DFT results

## AuGa, (10-10) film, about 10 Å thick, with In for the outermost Ga
DFT-r2SCAN results
work function: 4.1 eV

## Sc5Pd4Au [P4/mmm]
PET-OMat-S (machine-learned potential) results
C44: 44.82 GPa
polycrystalline Poisson's ratio ν (Hill average): 0.360
speed of sound (longitudinal, polycrystalline): 4.494 km s⁻¹
aggregate shear-wave velocity V_S: 2.101 km s⁻¹
Debye temperature from elastic wave velocities: 266.0 K

## Pt₇Ag₅ [Pmm2]
DFT-r2SCAN results
mean density of states in a window of roughly ±0.4 eV centred on E_F: 0.687 states/eV per atom

## MgScRhZn [F-43m], (110) surface, 11.3 Å film
DFT-HSE06 results
computed band gap E_g: 0.0 eV

## In₂Au₂Sn [P2₁/m], (0 1 0) slab, 4.7 Å film
DFT-HSE06 results
work function: 4.3 eV

## Ra₂LaOsO₆ [Fm3̄m], (1 1 0) slab, 6.1 Å film
PBEsol+SOC results
remark: not the ground state
magnetic moment: 0.3 μB per atom

## K₃HfTa₂O₉ [P3̄m1], neutral K vacancy defect (VK) (site 1 of 2), 45-atom cell, from the pure elements
DFT-PBEsol results
defect formation energy: 4.7 eV

## Hf₆Zn₇ [R3̄m]
SevenNet-0 (machine-learned potential) results
V/N: 17 A^3/atom

## Be₇FeCu₈ [Cmmm], middle pair
DFT (LDA) results
remark: doubtful: it includes the strain energy of another functional's geometry
pair interaction energy E_int (negative values indicate attraction): 0.037 eV

## SrLaO4 [Cm], (010) surface, 6.1 Å film
BLYP results
mean density of states in a window of roughly ±0.2 eV centred on E_F: 1.273 states/eV per atom

## BaHfAs₂O₈ [C2/m]
DFT-r2SCAN results
remark: doubtful
harmonic mean of the directional hole effective masses: 3.461 m0

## Cu₅Si [Cm], Si-site Zn (ZnSi), 1 in 6
DFT-PBEsol results
energy of substitution: 0.0 eV

## Sc₃CoCu₂ [P4/mmm], Sc-site Ti (TiSc) (14-fold site), 1 in 12
DFT-r2SCAN results
mean density of states in a window of roughly ±0.4 eV centred on E_F: 0.617 states/eV per atom
spin polarisation of the electronic states near the Fermi level: 8.24 %

## LaNiPt3Ga6 [P-6m2]
DFT-PBEsol results
Debye temperature from elastic wave velocities: 276.1 K

## KNaTeBr₆ [P312], (112̄0) slab, 11.0 Å film
DFT-r2SCAN results
surface energy σ: 0.3 J m⁻²

## La₃Rh₂In₃ [P6̄2m], (101̄0) slab, 6.6 Å film
vdW-DF-cx results
remark: doubtful
mean density of states in a window of roughly ±0.2 eV centred on E_F: 0.791 states/eV per atom

## Ga4Al3AsSb6 [P1], neutral Ga vacancy (site 4 of 4), 42-atom cell, from the pure elements
PET-OMat-S (machine-learned potential) results
defect formation energy: 2.0 eV

## L12-ordered Au₃Cu, Au-site Rh (RhAu), 1 in 24
DFT-HSE06 results
mean density of states in a window of roughly ±0.4 eV centred on E_F: 0.216 states/eV per atom

## Ga₃Al₂N₂P₃ [Cm], neutral Ga vacancy defect (VGa) (site 1 of 3), 30-atom cell
DFT-r2SCAN results
net μ_spin per cell: 1 μB
maximum local spin moment: 0.394 μB

## MgPbS₂ [R3̄m], (112̄0) slab, 3.9 Å film
DFT-HSE06 results
surface energy σ: 0.2 J m⁻²

## BaSrSn2Se4 [P2/m], Bi substituting for Se (next to 1 Ba, 3 Sn and 2 Sr), 1 in 16
AM05 results
remark: doubtful: it includes the strain energy of another functional's geometry
energy of substitution: 2.4 eV

## RbKCuAuCl₂Br₄ [I4̄m2]
MACE-MPA-0+D3(BJ) (machine-learned potential) results
E_mix (ref. Rb₂CuAuCl₂Br₄ and K₂CuAuCl₂Br₄, both I4/mmm): 0.519 meV atom⁻¹

## Rh4PtAl5 [P4/mmm], neutral Al vacancy (site 3 of 3), 40-atom cell, from the pure elements
DFT-HSE06 results
remark: doubtful: it includes the strain energy of another functional's geometry
defect formation energy: 2.9 eV

## Sr-åkermanite (Sr₂MgSi₂O₇), Mg-site Au (AuMg), 1 in 4
DFT-HSE06 results
lattice parameter a: 8.107 Å
unit-cell parameter c: 5.159 Å
average nearest-neighbor distance at the 4-coordinate dopant site: 2.143 Å
change in average atomic volume: 1.870 %

## InAl₂NP₂ [Imm2], (1 0 0) slab, 7.5 Å film
DFT (LDA) results
ionisation energy: 5.8 eV

## NaScAs₂O₇ [C2]
DFT-HSE06 results
lattice parameter a: 6.977 Å
lattice parameter b: 8.789 Å
unit-cell parameter c: 4.848 Å
crystallographic density D_x: 3.768 g/cm^3
mean distance to the closest neighbouring atom: 1.770 Å
angle β between the conventional lattice vectors a and c: 102.1 °
measured: a = 6.959, b = 8.712, c = 4.817 Å (single crystal, 293 K, single-crystal X-ray diffraction, on the paper's own axes)

## CuTeSeCl [P2₁/c], two-dimensional (2D) nanosheet, 1 layer
HSE06+D3 results
cleavage energy: 0.3 J m⁻²

## Mg₂Cd₂S₃Te [P3m1], Te-site Sb (SbTe), 1 in 4
vdW-DF-cx results
remark: doubtful: the moment doesn't fit the electron count, so bands are partly filled on this k-mesh
net μ_spin per cell: 0.557 μB
maximum local spin moment: 0.120 μB

## Mo4Co4GeSi3 [C2], Al substituting for Si (site 1 of 2), 1 in 9
DFT-r2SCAN results
energy of substitution: 0.1 eV

## Zr₂N₂O [I4/mmm], neutral N vacancy defect (VN), 25-atom cell
DFT-r2SCAN results
mean outward relaxation of the nearest neighbours around the defect: 0.075 Å
largest displacement of a host atom: 0.077 Å

## RbAu₂PSe₄ [I222], (0 1 0) slab, 4.0 Å film
DFT-PBEsol results
ionisation energy: 5.2 eV

## In2PAs [Cm], neutral In vacancy (site 2 of 8), 32-atom cell, from the pure elements
DFT-r2SCAN results
defect formation energy: 4.6 eV